Compound, Space group, Functional, Calculated smallest direct gap [eV], observed
K2ThCu2S4, "C2/m, #12", r2SCANh, 2.043, band gap 2.17 eV (optical measurement)
SbAlI6, "C2/m, #12", r2SCAN+D3(BJ), 2.257, -